Cs2SnPbI6 [P4/mmm] | PBEsol | a-axis length 8.754 angstrom | c 6.217 angstrom | ρ 4.716 g/cm^3 | average distance from each atom to its closest neighbor 3.340 angstrom
ScGe2SbS5, sheet | PBE (remark: doubtful: the result may have an error that comes from the set-up or the analysis) | electron effective mass m* 1.22 m₀
K2ClBr [C2/m] | HSE06 | calculated minimum direct energy gap 5.844 eV
PdSn4 [Ccce] | r2SCAN | cell volume per atom 24 Å³/atom; vs experiment: volume = 23.55 Å³/atom (diffraction)
Mg4CI4 [I4/mmm] | LDA | hole eff. mass (directional harmonic avg.) 0.515 m₀
ScIn3O6 [Cm], in the ScGa3O6 lattice | PW91 | electron effective mass m* 0.25 m₀
TiZrN2 [P-6m2], (10-10) in-plane biaxial strain of +1% | LDA | DOS within ~0.2 eV of EF 0.279 states/eV per atom | average vF 5.228 10⁵ m/s | strain energy 3.815 meV atom⁻¹ | average in-plane stress (tensile positive) 6.035 GPa
wurtzite InSb [P63mc], at a pressure of 0.5 GPa | PBE | cell volume per atom 36 Å³/atom; vs experiment: InSb (F-43m) at ambient pressure: volume = 33.98 Å³/atom (diffraction)
SnGeSi2O8 [Pm], (001) in-plane biaxial strain of +1.5%, no out-of-plane cell relaxation | rigid-ion Morse (force field) | strain energy 7.952 meV atom⁻¹ | average in-plane stress (tensile positive) 8.652 GPa
RuCo2Ni2Si10 [R-3m], (0001) in-plane biaxial strain of +2%, no out-of-plane cell relaxation | PBE | DOS within ~0.4 eV of EF 0.294 states/eV per atom
Ba2CuS3 [P-6], at a pressure of 1.5 GPa | PBE | max. atomic spin moment ms 0.323 μB
PdNiGeSi [Pmn21] | revTPSS | DOS within ~0.2 eV of EF 0.262 states/eV per atom
L12 Ni3Fe [Pm-3m], (110) in-plane biaxial strain of +0.8% | EAM (force field) | strain energy 2.502 meV atom⁻¹ | average in-plane stress (tensile positive) 4.695 GPa
PbZrO3 [Amm2], (010) in-plane biaxial strain of +0.5% | GLLB-SC | calculated band gap 4.8 eV
sulvanite-type Cu3TaS4 [P-43m], on the lattice of Cu3TaSe4 | PET-OMAD-S (machine-learned potential) | VRH shear modulus G 21.38 GPa | Hill-averaged Young's modulus 51.29 GPa | elastic modulus C11 71.24 GPa | elastic modulus C12 7.06 GPa | elastic modulus C44 16.20 GPa | Poisson's ratio νH in the Hill approximation 0.200
Cs2Sn2Cl3Br3 [P4mm], (110) in-plane biaxial strain of -0.8% | LDA | hole eff. mass (directional harmonic avg.) 0.121 m₀
SnGeO4 [Pmn21], (010) in-plane biaxial strain of +2%, no out-of-plane cell relaxation | rigid-ion Morse (force field) | strain energy 14.07 meV atom⁻¹ | average in-plane stress (tensile positive) 10.11 GPa
EuGaAl3 [I-4m2], (001) in-plane biaxial strain of -1% | PBEsol (remark: doubtful) | DOS within ~0.2 eV of EF 0.367 states/eV per atom | spin polarisation of the electronic states near the Fermi level 31.49 %
Pt3Zn3Sn2 [Pmm2], -2.4% uniaxial strain along [100] | PBEsol | a-axis length 3.968 angstrom | unit cell dimension b 5.752 angstrom | ρ 12.45 g/cm^3 | average distance from each atom to its closest neighbor 2.630 angstrom | minimum distance from Sn to its nearest neighbors 2.780 angstrom | strain averaged over the two transverse directions 1.435 %
anatase HfO2, +2.4% [110]/[001] shear strain | PET-OMat-S+D3(BJ) (machine-learned potential) | strain energy 0.655 meV atom⁻¹ | τ 0.581 GPa
PbSn [Pm-3m] | r2SCAN | cell volume per atom 29 Å³/atom
GaAlSe3 [R-3] | PBE | DOS within ~0.2 eV of EF 0.010 states/eV per atom
Sc3TiN4 [Pm-3m], +3% uniaxial strain along [111] | r2SCAN | strain energy 13.23 meV atom⁻¹ | longitudinal stress in uniaxial tension (+) or compression (−) 13.12 GPa
LaTiO3 [P3m1] | PBEsol | DOS within ~0.2 eV of EF 0.512 states/eV per atom | spin polarisation of the electronic states near the Fermi level 91.16 % | max. atomic spin moment ms 0.822 μB; vs experiment: LaTiO3 (orthorhombic distorted perovskite, Pnma): ordered moment = 0.45 μB (for Ti)
AlB5N6 [Amm2], at a pressure of 1.5 GPa | GFN1-xTB (tight binding) | electron effective mass m* 0.88 m₀
CdZnSSe [P3m1] | PBEsol+D3(BJ)+U | cell volume per atom 22 Å³/atom
Cd3HgS4 [P3m1], uniaxial [11-20] strain of -1% | PBEsol | cell volume per atom 25 Å³/atom
alpha-Ta5Si3 [I4/mcm], -2% biaxial strain in the (110) plane | PET-OMAD-S (machine-learned potential) | cell volume per atom 15 Å³/atom; vs experiment: unstrained Ta5Si3 (I4/mcm): volume = 15.76 Å³/atom (diffraction)
YInSc2Al2N6 [C2], uniaxial [010] strain of +1.6% | PET-OMAD-S (machine-learned potential) | cell volume per atom 11 Å³/atom
HfZr2SiO8 [Amm2] | LDA (remark: doubtful: it includes the strain energy of another functional's geometry) | E_form -3.5 eV/atom
HfZrGe2Si2 [C2] | MACE-MPA-0 (machine-learned potential) | E_form -0.5 eV/atom
Co3C [Pnma], -1.2% uniaxial strain along [100] | PBEsol | longest C–X distance (X = first-shell neighbor) 1.956 angstrom | strain averaged over the two transverse directions 0.419 %